DFT results

1. Zr$_{5}$Cu$_{2}$Zn in I4/mmm, #139: r2SCAN volume per atom 18.8 A^3/atom
2. Mn3P in Cmcm, -2.4% uniaxial strain along [010]: MACE-MPA-0 (machine-learned potential) volume per atom 11.5 A^3/atom [measured: unstrained Mn3P (I-4): volume 12.13 Å³/atom (diffraction)]
3. V$_{5}$Ru$_{4}$Co in P4/mmm, #123, (001) plane strained biaxially by -1.5%: PET-OMat-S (machine-learned potential) E(ε) − E(0) 3.603 meV per atom, mean biaxial stress (tension positive) -2.824 GPa
4. Y$_{2}$ZnSi in P4/mmm, #123: r2SCAN formation energy per atom -0.52 eV atom⁻¹
5. As$_{5}$P, isolated sheet, +3% in-plane biaxial strain: HSE06 (remark: doubtful) ionization potential (IP) 4.70 eV
6. CsPo in Pbam, +3% biaxial strain in the (001) plane, other dimensions held: r2SCAN directional harmonic mean hole mass ⟨1/m$_{h}$*⟩⁻¹ 0.619 m_0
7. CrGeAl$_{2}$ in I4/mmm, #139, at p = 15 GPa: BEEF-vdW magnetic moment 0.00 μB per atom
8. Co$_{4}$NiCu in P-6, #174: r2SCAN longitudinal sound speed in the polycrystalline material 5.776 km/s, shear sound speed (polycrystalline) 2.793 km/s, elastic-constant Debye temperature T$_{D}$ 422.9 K
9. L10 FeNi: PBEsol+SOC D(E) averaged from about 0.2 eV below to about 0.2 eV above E$_{F}$ 0.645 states/eV per atom, largest on-site spin moment 2.557 Bohr magnetons, largest absolute orbital contribution to an atom's magnetic moment 0.052 Bohr magnetons [measured: FeNi (alloy, Fm-3m): ordered moment 2.6 μB (for Fe, neutron diffuse scattering)]
10. ordered Ga$_{0.25}$Al$_{0.75}$P$_{0.75}$As$_{0.25}$ in R3m, #160: PBEsol calculated smallest direct gap 1.191 eV
11. AlB$_{4}$N$_{3}$P$_{2}$ in Fmm2, #42: rev-vdW-DF2 directional harmonic mean hole mass ⟨1/m$_{h}$*⟩⁻¹ 0.717 m_0
12. ZnCd3Te4 in Pm-3m: HSE06 lowest optical phonon frequency at Γ (imaginary shown as negative) -66.35 cm-1
13. MnFe4PdPt2 in Pmmm: MACE-MPA-0 (machine-learned potential) bulk modulus K 160 GPa
14. ZrTe$_{2}$O$_{6}$ in P-3m1, #164: r²SCAN+D3(BJ) (remark: doubtful) lattice parameter c 5.226 angstrom
15. Pt$_{2}$Cu$_{2}$Ga in R-3m, #166: PBEsol bulk modulus K 191 GPa
16. TlIH$_{6}$ in R-3m, #166: PBEsol volume per atom 11.5 A^3/atom
17. In$_{2}$GaBP$_{4}$ in Aem2, #39: PBEsol energy relative to the ordered Pmm2 structure -32.56 meV per atom
18. ScSi in Pnma: r²SCAN+SOC calculated energy gap 0.00 eV [measured: ScSi (Cmcm): band gap 0 eV (metallic, no gap)]
19. Sn$_{2}$SiSe$_{3}$S in Cm, #8, ordering with Cm symmetry, 56% of pairs unlike: r2SCAN lattice parameter along the a axis 9.898 angstrom, b 7.778 angstrom, lattice parameter c 6.258 angstrom, crystallographic density D$_{x}$ 4.165 g/cm³, average nearest-neighbor distance 2.353 angstrom
20. Co$_{4}$ZnIn$_{3}$ in P4/mmm, #123: PBEsol formation energy per atom 0.09 eV atom⁻¹
21. Au$_{2}$Sn$_{3}$Pb in Pn-3m, #224: PET-OMat-S (machine-learned potential) G$_{H}$ 2.10 GPa, Hill-averaged Young's modulus 6.23 GPa, elastic tensor component C$_{11}$ 65.31 GPa, elastic tensor component C$_{12}$ 49.80 GPa, elastic tensor component C$_{44}$ 0.50 GPa, isotropic Poisson ratio (VRH) 0.481
22. Cs2PdTeO6 in P-3m1: r2SCAN (remark: doubtful) directional harmonic mean hole mass ⟨1/m$_{h}$*⟩⁻¹ 5.726 m_0
23. Ca$_{4}$Ni$_{4}$Al in C2/m, #12, +1.5% (010) biaxial strain, out-of-plane dimension fixed: HISS calculated energy gap 0.00 eV
24. YIn$_{3}$Ge$_{4}$O$_{14}$ in R-3m, #166: HSE06 volume per atom 10.6 A^3/atom
25. K$_{2}$TaRuO$_{6}$ in Fm-3m, #225: r2SCAN (remark: not the ground state) bulk modulus K 196 GPa
26. L12 TiPt$_{3}$, +0.5% [001] uniaxial strain: rMS-RPBEl (remark: doubtful) D(E) averaged from about 0.2 eV below to about 0.2 eV above E$_{F}$ 0.359 states/eV per atom
27. Cs3AsS4 in I-43m: LDA conduction-band effective mass 0.52 m_0
28. ordered MgGe$_{0.5}$Si$_{0.5}$O$_{3}$ in Cc, #9: MACE-MPA-0 (machine-learned potential) G$_{H}$ 67.99 GPa, Hill-averaged Young's modulus 166.6 GPa, isotropic Poisson ratio (VRH) 0.225, longitudinal sound speed in the polycrystalline material 7.187 km/s, shear sound speed (polycrystalline) 4.281 km/s, elastic-constant Debye temperature T$_{D}$ 634.8 K
29. C$_{18}$H$_{12}$N$_{4}$ in P-1, #2, at p = 1.5 GPa: rVV10 (remark: doubtful) directional harmonic mean hole mass ⟨1/m$_{h}$*⟩⁻¹ 0.564 m_0
30. MnInAsSe in R3m: PBEsol+SOC (remark: not the ground state) largest on-site spin moment 4.292 Bohr magnetons, largest absolute orbital contribution to an atom's magnetic moment 0.009 Bohr magnetons
31. PdTa$_{2}$O$_{6}$ in P4$_{2}$/mnm, #136: r2SCAN crystallographic density D$_{x}$ 8.678 g/cm³, average nearest-neighbor distance 2.002 angstrom, lattice parameter along the a axis 4.811 angstrom, lattice parameter c 9.330 angstrom, mean bond length between the Pd site and its 6 nearest neighbours 2.209 angstrom
32. RbLaV$_{2}$O$_{6}$ in Fm-3m, #225: PET-OMat-S (machine-learned potential) bulk modulus K 168 GPa